Simulation summary

| formula | symmetry | system | expt. | method | remark | result |
|---|---|---|---|---|---|---|
| LaFeSi | - | film with its surfaces parallel to the (100) planes, thickness: approx. 8 Å, indexing: ordered cell | - | PBEsol | - | lattice constant a 4.046 Å; lattice constant b 7.023 Å; mean distance to the nearest neighbour 2.431 Å; height between the outermost atoms 6.555 Å |
| Ge2SiN4 | P21/m | C substituting for N (site 3 of 4), 1 in 16 | - | PBE+D3(BJ) | doubtful: it includes the strain energy of another functional's geometry | substitution energy 3.03 eV |
| CoNi3Si8 | P4/mmm, tetragonal | Al replacing Ni (site 1 of 2), substituted fraction x = 1/12 | - | PBE | - | substitution energy 2.67 eV |
| Al6As5P | P31m, trigonal | - | - | r2SCAN+D3(BJ)-ATM | - | calculated smallest direct gap 2.418 eV |
| monoclinic HfO2 | P21/c | - | smallest direct gap = 5.61 eV (monoclinic, powder, 300 K, diffuse reflectance) | HSE06@PBE | - | calculated smallest direct gap 5.897 eV |
| Si2GeN4 | P21/m, monoclinic | - | - | PBE | - | highest zone-centre vibration of the computed cell 992.6 cm⁻¹; energy of mixing from Si3N4 and Ge3N4 in the P63/m structure 8.675 meV/atom |
| TlNaF2 | R-3m, rhombohedral | Mn replacing Na, substituted fraction x = 1/7 | - | HSE03 | doubtful: the moment doesn't fit the electron count, so bands are partly filled on this k-mesh | calculated widest gap near the Fermi level 1.257 eV; calculated gap between filled and empty levels 0.000 eV; net spin moment of the cell 4.75 μB; largest spin moment on one atom 4.594 μB |
| TaWMoP3 | Amm2, orthorhombic | - | - | r2SCAN+rVV10 | - | density of states within about 0.4 eV of the Fermi level 0.390 states/eV per atom |
| CaCdCl4 | C2/m, monoclinic | 2D form, 1L | - | PBE+D3 | - | formation energy -1.88 eV per atom |
| zinc-blende CdTe | F-43m | - | band gap = 1.5 eV (bulk) | HSE06@PBE | - | calculated band gap 1.50 eV |
| Fe3Co4 | I4mm, tetragonal | Pd replacing Co (site 3 of 4), 5% Pd doping | - | PBEsol | - | lattice constant a 2.796 Å; lattice constant c 19.68 Å; mean distance from the doped site to its 8 nearest neighbours 2.525 Å; change in volume per atom 1.357 % |
| LuPdIn | P31m, trigonal | neutral Pd-on-Lu antisite defect, 27-site supercell | - | r2SCAN | - | density of states within about 0.4 eV of the Fermi level 0.534 states/eV per atom |